Simulation summary

We ran r2SCAN+SOC on TaNbC2 (P4/mmm, tetragonal) and found that its V/N is 11.2 Å³/atom.
We ran GFN1-xTB (tight binding) on HfZrTi6N8 (P2/m) and found that its V/N is 9.4 Å³/atom.
We ran SevenNet-0 (machine-learned potential) on PtNiSi2 (Pmc2_1, orthorhombic) and found that its V/N is 13.7 Å³/atom.
We ran DFT-PBE on Ga6AsP2Sb3 (P31m, trigonal) and found that its V/N is 25.8 Å³/atom.
We ran RPBE on VN (vanadium(III) nitride) (P6_3/mmc, hexagonal) and found that its V/N is 8.9 Å³/atom. As measured, VN (Fm-3m) has a volume of 8.77 Å³/atom (diffraction).
When Hf3ZrS8 (P2/m, monoclinic) is calculated with MACE-MPA-0+D3(BJ) (machine-learned potential), the V/N is 21.7 Å³/atom.
When In3Ga3AsPSb4 (Cm, monoclinic) is calculated with MACE-MPA-0+D3(BJ) (machine-learned potential), the V/N is 28.9 Å³/atom.
We ran DFT-PBE on Li8SiGeO8 (Amm2) and found that its V/N is 9.5 Å³/atom.
We ran SevenNet-0 (machine-learned potential) on rhombohedral elemental bismuth (R-3m, rhombohedral) and found that its V/N is 35.9 Å³/atom. Experiment gives it a volume of 35.07 Å³/atom (78 K, diffraction).
We ran DFT (r2SCAN) on CrMoCN (P-6m2, hexagonal) and found that its V/N is 9.1 Å³/atom.
We ran MACE-MPA-0 (machine-learned potential) on HfTiO4 (hafnium titanate) (I4_1/amd, tetragonal) and found that its V/N is 10.2 Å³/atom.
When W2GeSi3 (Imma, orthorhombic) is calculated with MACE-MPA-0 (machine-learned potential), the V/N is 13.9 Å³/atom.
When NbSb2O3 (P4/mmm) is calculated with MACE-MPA-0 (machine-learned potential), the V/N is 15.3 Å³/atom.
When inverse Heusler Mn2RuSi is calculated with DFT-PBEsol (remark: doubtful), the V/N is 11.7 Å³/atom.
When Ge2Sb2S5 (P-3m1, trigonal) is calculated with DFT (LDA), the V/N is 20.9 Å³/atom.
When BeSnAs2 (R3m, rhombohedral) is calculated with MACE-MPA-0+D3(BJ) (machine-learned potential), the V/N is 22.1 Å³/atom.